Simulation summary

Task: estimate the PET-OMAD-S (machine-learned potential) result for Li2AgIn [Fm-3m, cubic].
Answer: atomic volume 16 Å³/atom
Measurements on Li2AgIn (F-43m) find a volume of 17.74 Å³/atom (diffraction).

Task: estimate the PBE+D3(BJ) result for In2Ga2SSe3 [P3m1, trigonal] ((0001)-plane biaxial strain: -1%).
Answer: atomic volume 26 Å³/atom

Q: What does SevenNet-l3i5 (machine-learned potential) give for Mg2SnPCl3 [P4/mmm, tetragonal]?
A: The atomic volume is 23 Å³/atom.

Task: estimate the DFT-r2SCAN result for D022 niobium trialuminide [I4/mmm, tetragonal] (under 1.5 GPa pressure).
Answer: atomic volume 16 Å³/atom

Q: What does DFT-PBE give for HfTa [Cmmm]?
A: The atomic volume is 20 Å³/atom.

Q: What does DFT (LDA) give for Ni2In3 [P-3m1, trigonal] (under 3 GPa pressure)?
A: The atomic volume is 16 Å³/atom.
In experiments on Ni2In3 (P-3m1) at ambient pressure, the volume is 17.65 Å³/atom (diffraction).

Task: estimate the r2SCAN+D3(BJ) result for NaCl-type molybdenum mononitride.
Answer: atomic volume 10 Å³/atom
Measurements on MoN (P63mc) find a volume of 10.01 Å³/atom (diffraction).

Task: estimate the MS2 result for caesium chloride [F-43m, cubic].
Answer: atomic volume 58 Å³/atom
In experiments on CsCl (Pm-3m), the volume is 34.84 Å³/atom (diffraction).